DFT results

cubic Fe2Co (space group Fd-3m, cubic)
functional: hybrid DFT (HSE06)
remark: doubtful
lowest Γ-point phonon frequency excluding acoustic modes (imaginary reported as negative): -160.7 cm^-1

cubic Ba2ZnSbO6 (space group Fm-3m, cubic), cell parameters taken from Ba2MgSbO6
functional: DFT (PBEsol)
N(E) within ~0.2 eV of EF: 0.955 states/eV per atom

orthorhombic SO2 (space group P212121, orthorhombic)
functional: PET-MAD-S 1.6+D3(BJ) (machine-learned potential)
mean atomic volume: 17 Å^3/atom
observed: SO2 (Aea2): volume = 18.45 Å³/atom (143 K, diffraction)

rhombohedral ordered MgS0.5Te0.5 (space group R3m, rhombohedral)
functional: DFT (PBEsol)
calculated energy gap: 1.4 eV

cubic NbO (space group Pm-3m, cubic), uniaxial strain ∥ [111]: -0.5%
functional: DFT (PBEsol)
remark: without LO-TO splitting
ω_max(Γ): 511 cm^-1

Na2Rh (space group Fm-3m)
functional: CHGNet 0.3.0 (machine-learned potential)
lowest Γ-point phonon frequency excluding acoustic modes (imaginary reported as negative): 130.6 cm^-1

tetragonal ordered WNi3Mg1.5Zn0.5 (space group I4mm, tetragonal)
functional: DFT (PBEsol)
calculated energy gap: 0.0 eV

TiAuZn2 (space group Fm-3m)
functional: hybrid DFT (HSE06)
E_f: -0.2 eV per atom